Li2MnO2F (space group Cc), -2% biaxial strain in the (001) plane by GGA-PBEsol → volume per atom 8 Å^3/atom
Pt6NbSi6 (space group No. 191), at 10 GPa by GGA-PBEsol → density of states N(E) averaged over approximately EF ± 0.4 eV 0.490 states/eV per atom
Al3GaAs3Sb (space group No. 44) by PET-OMat-S (machine-learned potential) → E_f -0.3 eV per atom
Cd4SSeTe2 (space group Pm), at 1 GPa by HSE → calculated band gap 1.1 eV
Pb7C4Ge3 (space group R3m), at 3 GPa by GGA-PBEsol → volume per atom 22 Å^3/atom
LaYAl2O6 (space group P-3m1) by GGA-PBEsol → a-axis length 3.570 Å, unit cell dimension c 11.32 Å, ρ_calc 5.020 g/cc, avg. NN distance rNN 1.944 Å
calcium dichloride (CaCl2) (space group No. 225), +1.12% shear strain between [110] and [001] by RPBE → calculated band gap 5.0 eV [experimental value: unstrained CaCl2 (Pnnm): band gap 10.5 eV (single crystal, XPS and quantum yield)]
AlIn2Cu3O6 (space group No. 12), +4.5% biaxial strain in the (010) plane, other dimensions held by GGA-PBEsol → energy difference ΔE with respect to the unstrained lattice 56.10 meV atom⁻¹, average in-plane normal stress (+ tensile, − compressive) 15.07 GPa
MnPS3, sheet, on the lattice of MnPSe3 by GGA-PBE → total magnetic moment per atom 1.0 μB/atom
ScCdCuO3 (space group No. 156) by MACE-MPA-0 (machine-learned potential) → elastic constant C11 186.5 GPa, elastic constant C12 85.80 GPa, elastic constant C13 40.34 GPa, elastic constant C33 107.0 GPa, elastic constant C44 -15.57 GPa
Zr2HfPb3O9 (space group No. 65) by GGA-PBE → volume per atom 15 Å^3/atom
B11 AgZr (space group No. 129) by GGA-PBE → density of states N(E) averaged over approximately EF ± 0.2 eV 0.562 states/eV per atom, Fermi velocity averaged over the Fermi surface 4.771 10⁵ m/s
molybdenum monophosphide (MoP) (space group No. 194) by GGA-PBEsol → ρ_calc 7.450 g/cc, avg. NN distance rNN 2.442 Å, a-axis length 3.195 Å, unit cell dimension c 6.399 Å, average distance from the P site to its 6 nearest neighbors 2.442 Å [experimental value: MoP (P-6m2): density 7.34 g/cm³]
InBP2 (space group No. 115) by GGA-PBE → lowest optical-branch frequency at the BZ center (negative for an imaginary mode) 115.2 cm⁻¹
Ga3P2Sb (space group I-4m2), -4.5% biaxial strain in the (110) plane by GGA-PBE → calculated band gap 0.2 eV [experimental value: Ga3P2Sb (alloy, F-43m): band gap 1.7 eV (film, spectroscopic ellipsometry)]
potassium hexafluoroarsenate(V) (KAsF6) (space group No. 148) by GGA-PBE → calculated minimum direct band gap 5.586 eV
Cd6S3Se2Te (space group No. 123) by PET-MAD-S 1.6 (machine-learned potential) → elastic constant C44 28.50 GPa
HfVSe4, sheet, on the lattice of HfVS4 by GGA-PBEsol → avg. NN distance rNN 2.515 Å, height difference Δz between the highest and lowest atoms 3.327 Å, average distance from the Se site to its 3 nearest neighbors 2.549 Å
B2 RuTi (space group No. 221) by MS2 → density of states N(E) averaged over approximately EF ± 0.2 eV 0.226 states/eV per atom, Fermi velocity averaged over the Fermi surface 7.354 10⁵ m/s
Zn4GeS6 (space group No. 9) by MACE-MPA-0 (machine-learned potential) → volume per atom 21 Å^3/atom
PbFCl-type SrFBr, -1% uniaxial strain along [110] by HSE → calculated band gap 6.3 eV
trigonal Se (space group P3221), +2.4% biaxial strain in the (0001) plane, other dimensions held by PBE+D3(BJ) → direction-averaged hole mass mh (harmonic mean) 0.282 m_0, energy difference ΔE with respect to the unstrained lattice 3.209 meV atom⁻¹, average in-plane normal stress (+ tensile, − compressive) 0.886 GPa [experimental value: unstrained Se (trigonal, P3121): hole mass 1.4 m_e (density-of-states)]
In6As5Sb (space group No. 6) by GGA-PBE → G_Hill 23.59 GPa, E_Hill 60.44 GPa, Hill-averaged Poisson ratio 0.281, Vickers hardness (empirical model) 3.563 GPa, longitudinal sound speed in the polycrystalline material 3.807 km/s, polycrystalline transverse sound velocity 2.102 km/s
HgNdMgK (space group No. 216) by GGA-PBE (remark: doubtful: the cells may be in different spin or electronic states, so their differences needn't come from the stated change) → total magnetic moment per atom 1.0 μB/atom
Hg4SSeTe2 (space group No. 156) by Stillinger-Weber (force field) → lowest optical-branch frequency at the BZ center (negative for an imaginary mode) 28.39 cm⁻¹
FeScLa2O6 (space group No. 123) by HSE → total magnetic moment per atom 0.3 μB/atom
CsCl-type AlPt by PET-OMat-S (machine-learned potential) → bulk modulus 182 GPa
Sn3Si4Ge7 (space group No. 160), +1.6% biaxial strain in the (0001) plane by GFN1-xTB (tight binding) → volume per atom 26 Å^3/atom
Pt10Zn3Sn3 (space group Amm2) by SevenNet-0 (machine-learned potential) → lowest optical-branch frequency at the BZ center (negative for an imaginary mode) -25.63 cm⁻¹
ZrHfS4 (space group No. 164) by HSE → calculated minimum direct band gap 2.418 eV
GaInP2 (space group No. 156), +1.6% uniaxial strain along [0001], other dimensions held by DFT-LDA → calculated minimum direct band gap 0.663 eV [experimental value: unstrained GaInP2 (alloy, F-43m): band gap 1.9 eV (295 K)]
rhombohedral moly disulfide, at 1 GPa by PBE+D3(BJ) → a-axis length 3.144 Å, unit cell dimension c 17.71 Å, ρ_calc 5.259 g/cc, avg. NN distance rNN 2.395 Å, shortest Mo–X distance (X in the first shell) 2.395 Å, maximum distance from Mo to its first-shell neighbors 2.396 Å [experimental value: MoS2 (3R, R3m) at ambient pressure: a = 3.16, c = 18.33 Å, density 5.0098 g/cm³ (single crystal)]